Computed values

RPBE predicts that In₃AlP₄ (#156) has a formation energy of -0.32 eV atom⁻¹.

MACE-MPA-0 (machine-learned potential) gives Pb₃ZrTi₂O₉ (#35) an atomic volume of 14.8 Å³ per atom.

PBEsol predicts that Zn2SnSiO6 (R3) (+1.2% biaxial strain in the (0001) plane) has an energy relative to the unstrained structure of 3.629 meV atom⁻¹ and an average in-plane stress (tensile positive) of 5.017 GPa.

MACE-MPA-0 (machine-learned potential) gives AlPO₄ (#82) (+2.4% uniaxial strain parallel to [110]) an atomic volume of 16.7 Å³ per atom. Experimentally, unstrained AlPO4 (P3121) has a volume of 12.86 Å³/atom (diffraction).

PET-OMat-S (machine-learned potential) predicts that ZrWSe₅ (#107) has an atomic volume of 41.3 Å³ per atom.

PET-OMat-S (machine-learned potential) gives Ca₄HfN₄ (#2) (+2% equibiaxial strain in (100), other strain components zero) an energy relative to the unstrained structure of 8.499 meV atom⁻¹ and an average in-plane stress (tensile positive) of 3.851 GPa.

PBE gives rhombohedral Sb (R-3m) (+2% biaxial strain in the (0001) plane) a min. optical phonon freq. at Γ (imag. as negative) of 83.42 cm⁻¹.

PBE gives Nb₂CuCo (#123) (-3% uniaxial strain parallel to [110]) a ⟨ε_⊥⟩ of 1.431 %.

r²SCAN gives RuCu₃ (#166) (remark: doubtful: it includes the strain energy of another functional's geometry) a formation energy of 0.17 eV atom⁻¹.

r2SCAN+rVV10 predicts that MgSnGe2As4 (Cm) (remark: doubtful) has a DOS near E_F (about ±0.2 eV) of 0.087 states/eV per atom.

GFN1-xTB (tight binding) gives Ga₆N₅As (#156) (remark: without LO-TO splitting) an ω_max(Γ) of 475 cm⁻¹.

revPBE gives HgSO4 (F-43m) (remark: doubtful) a hole effective mass m_h* harmonically averaged over directions of 6.425 m0.

r²SCAN predicts that PtNiGeSi (#6) (at 7.5 GPa) has a DOS near E_F (about ±0.2 eV) of 0.232 states/eV per atom.

PET-MAD-S 1.6 (machine-learned potential) predicts that WRuSi₄ (#12) has a Hill shear modulus of 91.11 GPa and a polycrystalline Young's modulus (Hill) of 234.1 GPa.

r²SCAN predicts that RbKAs₂F₁₂ (#2) has a calculated direct band gap of 6.244 eV.

r²SCAN predicts that GaAlSe₃ (#148) has a calculated electronic band gap of 0.31 eV.

WC gives InAlAsBi (#160) a calculated electronic band gap of 0.00 eV.

LDA predicts that a 2D sheet of WS₂ (under an in-plane biaxial strain of +0.75%) has a min. optical phonon freq. at Γ (imag. as negative) of 298.0 cm⁻¹.

PBE+D3 predicts that Al₄As₃Sb (#38) has an atomic volume of 24.7 Å³ per atom.

PBE predicts that SnSiC₂ (#156) (P3m1 ordered phase, 12% dissimilar pairs) (remark: doubtful: it includes the strain energy of another functional's geometry) has a formation energy of 0.49 eV atom⁻¹.

EAM (force field) predicts that Fe5Co2Ni3 (P4/mmm) has an elastic tensor component C44 of 98.01 GPa.

AM05 gives HfZrO₄ (#166) (at 4.5 GPa) a hole effective mass m_h* harmonically averaged over directions of 0.700 m0.

PET-OMat-S (machine-learned potential) predicts that Mn3FePd3Ni (Imm2) (+1.5% uniaxial strain along [100]) (remark: not the ground state) has an energy relative to the unstrained structure of 0.841 meV atom⁻¹ and a uniaxial tensile stress (negative in compression) of 1.295 GPa.

PW91 gives Ag2CuSn (Pmn21) (remark: doubtful: it includes the strain energy of another functional's geometry) a formation energy of 0.07 eV atom⁻¹.

PBE+U gives EuCrAl₃ (#194) a maximum local spin moment of 6.700 μB.

PET-OMAD-S (machine-learned potential) gives ScInAlN3 (Cm) (-3.6% biaxial strain in the (001) plane) an atomic volume of 12.7 Å³ per atom.

PBE predicts that a 2D sheet of MoSTe has a formation energy of -0.51 eV atom⁻¹.

PBE predicts that SnWO5 (Pmn21) has a lattice parameter a of 3.817 Å, a lattice constant b of 3.893 Å, a c-axis lattice parameter of 13.66 Å, a crystallographic density D_x of 6.259 g/cm³ and a nearest-neighbor distance averaged over all atoms of 1.900 Å.

vdW-DF-C09 gives AgCuIn4 (I422) an atomic volume of 20.8 Å³ per atom.

PBEsol gives FeCo₃ (#25) ((001) in-plane biaxial strain of +1%) a DOS near E_F (about ±0.2 eV) of 1.153 states/eV per atom, a Fermi velocity averaged over the Fermi surface of 2.172 10⁵ m/s, a spin polarization ratio near the Fermi energy of -52.77 %, a maximum local spin moment of 2.377 μB, an energy relative to the unstrained structure of 1.773 meV atom⁻¹ and an average in-plane stress (tensile positive) of 3.091 GPa.

SevenNet-0 (machine-learned potential) predicts that MoP (P-6m2) (-1.6% uniaxial strain along [0001]) has a min. optical phonon freq. at Γ (imag. as negative) of 277.4 cm⁻¹.

LDA gives MnTe (#194) (remark: doubtful) a DOS near E_F (about ±0.2 eV) of 0.238 states/eV per atom.